At the r2SCAN+rVV10 level, Cs2K8U5O20 (I4/mmm, no. 139) shows a ΔE_f of -2.87 eV per atom.
At the r²SCAN level, KGaAl (P4/nmm, no. 129) shows a crystal density of 2.80 g/cc, a decomposition energy (negative if stable) of 45 meV per atom and a DOS at the Fermi level of 0.49 per eV per atom.
According to r²SCAN, Co3ScO6 (C2/m, no. 12) has a calculated E_gap of 1.77 eV.
According to r2SCAN, of the electrons alone, at long wavelengths, KNaLuF5 (Ama2) has an optical birefringence of 0.020 and a refr. index of 1.432.
At the r2SCAN+rVV10 level, stannite Cu2CdGeSe4 (I-42m) shows a magnetic moment per atom of 0.00 μB/atom.
According to HSE06, KSrGeF7 (C2, no. 5) has a calculated E_gap of 7.57 eV.
According to Boltzmann equation in r2SCAN, SrZnNBr (Cmcm, no. 63) (temperature: 300) has an isotropic average of the lattice thermal conductivity tensor at 300 K (Boltzmann transport, r2SCAN meta-GGA) of 6.16 W/m·K.
According to r²SCAN, Cu2ZrS3 (Pmma, no. 51) has a hole effective mass in the lightest direction of 0.24 mₑ, a m_h* along the heaviest direction of 1.26 mₑ, a hole DOS mass of 0.62 mₑ, an energy separation to the next band at the valence band maximum of 0.17 eV, a minimum splitting between the top two valence bands near the VBM of 0.09 eV and an abs(E_v↑ − E_v↓) of 0.00 eV.
According to r²SCAN, Pd2AgBi (Fm-3m) has a magnetic moment per atom of 0.00 μB/atom.
According to vdW-DF-cx, ordered AgBr0.5Cl0.5 (P4mm, no. 99) has a crystal density of 6.29 g/cc and a decomposition energy (negative if stable) of 41 meV per atom.
According to r²SCAN, TaO(AsO4) (P4/n, no. 85) has a calculated smallest direct band-gap energy E_g,dir of 4.42 eV.
Experiment gives Ga2S3 (monoclinic, Cc) a band gap of 3.05 eV (single crystal, 300 K, thermoreflectance). According to HSE06, Ga2S3 (C2/m) has a calculated smallest direct band-gap energy E_g,dir of 1.72 eV.
According to r²SCAN, Tl2Pd3AuSe6 (P-3m1) has an electron-phonon resistivity at 300 K of 531.4 micro-ohm cm.
At the r²SCAN level, Li4Au2InSn (R3m, no. 160) shows a V/N of 17.0 Å3/atom.
According to HSE06, RbNaSiO3 (Pc, no. 7) has a calculated smallest direct band-gap energy E_g,dir of 5.69 eV.
According to r2SCAN+rVV10, K2PdO2 (Immm, no. 71) has a ΔE_f of -1.23 eV per atom.
According to r2SCAN+rVV10, Sc2ZrReC4 (Immm, no. 71) has a crystal density of 7.34 g/cc, a decomposition energy (negative if stable) of 162 meV per atom, an E_coh per atom of 7.20 eV per atom and a DOS at the Fermi level of 0.29 per eV per atom.
According to r²SCAN, ZrMo4Tc4 (I4/mmm) has a ΔE_f of -0.01 eV per atom.
At the r²SCAN level, CsKMg2F6 (Pm-3m, no. 221) shows a magnetic moment per atom of 0.00 μB/atom.
According to r²SCAN, LuSeS2 (Cmcm) has a flat-surface absorptance averaged over the solar spectrum of 36 %, a plasmonic quality factor −ε_1/ε_2 at 633 nm of 3.32, a reflectance (633 nm) of 68 % and a light transmittance τ_v of a layer of thickness 10 nm under daylight illumination of 73 %.
At the r²SCAN level, BaSrBe2Si2 (P-3m1, no. 164) shows a magnetic moment per atom of 0.00 μB/atom.
At the PBEsol level, MgPt (P4/mmm, no. 123) shows a crystal density of 11.88 g/cc and a DOS at the Fermi level of 0.21 per eV per atom.
According to GLLB-SC, Sr2FeH6 (Fm-3m, no. 225) has a calculated difference between the direct and fundamental band gaps (GLLB-SC) of 0.05 eV.
At the time-dependent LDA level, PuCl4 (plutonium tetrachloride) (I4_1/amd, no. 141) shows a TDDFT principal electron energy-loss peak position of 21.9 eV.